Calculated properties

| crystal | symmetry | system | theory | result | expt. |
|---|---|---|---|---|---|
| MoSBr | F-43m, No. 216 | - | r2SCAN | ΔE_f -0.9 eV/atom | - |
| SrGaC3 | P6/mmm, No. 191 | - | r2SCAN | magnetization M 0.0 μB/atom | - |
| YB2C2 | P4/mbm, No. 127 | - | PBEsol, at 300 K with vibrations | V(300 K) from PBEsol including phonons 10.07 Å³ per atom | - |
| Y2ThSe4 | Cmmm, No. 65 | - | r²SCAN+rVV10, from the optical spectrum | Drude plasma frequency 3.65 eV | - |
| CaNiO3 | R-3c, No. 167 | - | r2SCAN | ρ_calc 4.85 g/cm^3; energy relative to competing phases 118 meV atom⁻¹; crystal binding energy relative to isolated atoms 4.86 eV/atom | - |
| Ag2HgI2Br2 | C2, No. 5 | - | r2SCAN | average volume per atom 35 Å³ per atom | - |
| MoMnPt2 | P4/mmm, No. 123 | - | r2SCAN | root-mean-square band velocity at E_F 3.73 10⁵ m/s | - |
| Li5MgAlSi | R3m, No. 160 | - | r2SCAN | magnetization M 0.0 μB/atom | - |
| Rb2KSc(BO3)2 | P-3m1, No. 164 | - | HSE06 | calculated direct gap E_g^dir 4.78 eV; ρ_calc 3.64 g/cm^3; energy relative to competing phases 18 meV atom⁻¹ | - |
| GaTaO4 | Cmmm, No. 65 | temperature: 300 | Boltzmann equation in PET-OMAD, on a structure that the potential relaxed and DFT didn't | coherence fraction κ_C/κ_L at 300 K (MLIP, BTE) 3 %; four-phonon scattering fraction for heat-carrying phonons at 300 K (BTE, MLIP) 8 %; Λ at κ_cum/κ_L = 0.5 (MLP-based phonon BTE, 300 K) 27.4 nm | - |
| CsTi2(PO3F)2(PO4)F2 | P2/c, No. 13 | - | r²SCAN with independent particles and HSE06's gap | linear absorption coefficient at a wavelength of 589 nm 0.00 per μm | - |
| NaRh2Ge | Fm-3m, No. 225 | - | PBEsol | magnetization M 0.0 μB/atom | - |
| YOBr2 | C2/m, No. 12 | - | HSE06 | calculated direct gap E_g^dir 3.52 eV | - |
| K2SeS4 | C2/m | - | HSE06 with spin-orbit coupling | calculated bandgap energy 2.2 eV | - |
| CeRuC2 | Cmcm | - | PBEsol, fully quasi-harmonic | mean linear thermal expansion coefficient at 300 K (full QHA, PBEsol) 6.5 ppm/°C | - |
| α-CuAlCl4 | - | - | optB86b-vdW | ρ_calc 2.72 g/cm^3; energy relative to competing phases 14 meV atom⁻¹ | - |
| Ga2ZrCl6 | Fm-3m, No. 225 | - | r²SCAN+D4 | ΔE_f -1.5 eV/atom | - |
| Li2MgIrSi | R3m | - | PBE | magnetization M 0.0 μB/atom | - |
| SrMg4 | I4/mmm, No. 139 | - | r2SCAN | magnetization M 0.0 μB/atom | - |
| Ca2PdTiO6 | P21/c, No. 14 | - | HSE06 | calculated bandgap energy 2.4 eV | - |
| Al6B19O30N5 | R3m | - | r2SCAN | magnetization M 0.0 μB/atom | - |
| ZrPtP | P-6m2 | - | PBE | ρ_calc 10.25 g/cm^3; energy relative to competing phases 67 meV atom⁻¹; crystal binding energy relative to isolated atoms 6.19 eV/atom; electronic density of states at the Fermi level N(E_F) 0.60 per eV per atom | - |
| monoclinic LaTaO4 | P21/c | - | r²SCAN, harmonic | r2SCAN frequency of the lowest optical mode at Γ (negative values denote imaginary frequencies) 31 cm-1; r2SCAN maximum zone-center phonon frequency without the nonanalytic correction 866 cm-1; lowest r2SCAN vibrational frequency among modes that double the unit cell (negative for an imaginary mode) 24 cm-1; largest-magnitude imaginary frequency in the r2SCAN phonon spectrum (shown as negative, 0 if none) 0 cm-1; highest r2SCAN phonon frequency 867 cm-1; average phonon frequency ⟨ω⟩ calculated with r2SCAN 333 cm-1 | highest zone-centre phonon 832 cm⁻¹ (polycrystal, 97.5% dense, infrared reflectivity fit) |
| AcCuBi2 | P4/nmm, No. 129 | - | r²SCAN+rVV10 | magnetization M 0.0 μB/atom | - |